Hg3Se2Br2 in C2/m by HSE06 -> calculated E_gap 2.55 eV; vs measured: band gap 2.22 eV (direct)
KAsSe2 in Cc by HSE06+D3 -> calculated E_gap 2.27 eV
KSb in P21/c by r²SCANh -> calculated E_gap 1.35 eV; vs measured: band gap 0.9 eV
tetragonal PbTiO3 in P4mm by r²SCANh -> calculated E_gap 2.91 eV
Pb2V2O5(SeO3)2 in P-1, single point on the r2SCAN geometry by r²SCAN0 -> calculated E_gap 4.58 eV; vs measured: Pb2V2O5(SeO3)2 (triclinic): band gap 2.39 eV
hardystonite (Ca2ZnSi2O7) by r²SCAN0 -> calculated E_gap 7.06 eV
cubic vacancy-ordered double perovskite rubidium hexaiodotellurate by HSE06+D3 -> calculated E_gap 1.62 eV; vs measured: Rb2TeI6 (P4/mnc): optical gap 1.43 eV (optical)
cesium hexafluorohafnate in P-3m1 by HSE06 -> calculated E_gap 9.37 eV